KCaPd2H4 (P4/mmm)
functional: r²SCAN
cell volume per atom: 13.2 A^3/atom

Li2W4O13 (C2)
functional: r²SCAN
cell volume per atom: 12.8 A^3/atom

ε-titanium monoxide
functional: r²SCAN
cell volume per atom: 10.3 A^3/atom
experiment: TiO (Fm-3m): volume = 9.89 Å³/atom (diffraction)

Rb2Ca2W3O12 (P2_12_12_1)
functional: r²SCAN
cell volume per atom: 18.5 A^3/atom

BaZnSbF (P4/nmm)
functional: r2SCAN+rVV10
cell volume per atom: 23.7 A^3/atom
experiment: volume = 24.08 Å³/atom (293 K, diffraction)

BaCu4S3 (Cmcm)
functional: r²SCAN
cell volume per atom: 17.9 A^3/atom
experiment: volume = 18.24 Å³/atom (diffraction)

SiAsH (P2_1/m)
functional: r2SCAN+rVV10
cell volume per atom: 19.3 A^3/atom

AcMo2Tc2Ge2 (Cmmm)
functional: GGA-PBE
cell volume per atom: 19.4 A^3/atom

LiScSe2 (Fd-3m)
functional: r2SCAN+rVV10
cell volume per atom: 20.3 A^3/atom

beta-K2CO3 (C2/c)
functional: r²SCAN
cell volume per atom: 15.5 A^3/atom
experiment: K2CO3 (P21/c): volume = 15.66 Å³/atom (diffraction)

sodium dithiophosphate (Cmc2_1)
functional: r2SCAN+rVV10
cell volume per atom: 17.9 A^3/atom
experiment: Na3PO2S2 (Pbca): volume = 18.17 Å³/atom (diffraction)

ThCoSb (P6_3mc)
functional: r²SCAN
cell volume per atom: 22.6 A^3/atom

SrAuO2 (P4/mmm)
functional: r2SCAN+rVV10
cell volume per atom: 14.9 A^3/atom

Pt2Be2Si (P3m1)
functional: r²SCAN
cell volume per atom: 13.2 A^3/atom

Li2CuUO4 (I-4m2)
functional: r2SCAN+U
cell volume per atom: 10.7 A^3/atom

MgHgSn2S4 (I-42m)
functional: r²SCAN
cell volume per atom: 21.6 A^3/atom

ThSbN (I4/mmm)
functional: r²SCAN
cell volume per atom: 23.6 A^3/atom

BaB2C6 (Fmm2)
functional: r²SCAN
cell volume per atom: 13.4 A^3/atom

palladium dioxide (P6_3mc)
functional: r2SCAN+rVV10
cell volume per atom: 11.2 A^3/atom

boron carbide (Cm)
functional: r²SCAN
cell volume per atom: 7.2 A^3/atom

LuAuS2 (Pnma)
functional: r²SCAN
cell volume per atom: 22.7 A^3/atom

Mn3SeS2 (P6_3/mmc)
functional: r2SCAN+rVV10
cell volume per atom: 17.8 A^3/atom

MgMoPt (F-43m)
functional: r²SCAN
cell volume per atom: 18.4 A^3/atom

CaSn2Cl6 (P-31m)
functional: r²SCAN
cell volume per atom: 30.8 A^3/atom

Ga2GeS (I-42d)
functional: r²SCAN
cell volume per atom: 22.1 A^3/atom

Rb2Zn3Te4 (Ibam)
functional: HSE
cell volume per atom: 34.0 A^3/atom

Ti2CCl2 (P-3m1)
functional: r2SCAN+rVV10
cell volume per atom: 15.4 A^3/atom

Mo3Pt (P2_1/m)
functional: r²SCAN
cell volume per atom: 15.5 A^3/atom
experiment: Mo3Pt (Pm-3n): volume = 15.50 Å³/atom (diffraction)

phosphorus oxynitride (P3_2)
functional: HSE
cell volume per atom: 11.3 A^3/atom

NaBi2Cl3 (P6/mmm)
functional: r²SCAN
cell volume per atom: 27.2 A^3/atom

TiRe2Al (Fm-3m)
functional: r²SCAN
cell volume per atom: 14.6 A^3/atom

Ba3H2S2Br4 (R3m)
functional: r2SCAN+rVV10
cell volume per atom: 30.9 A^3/atom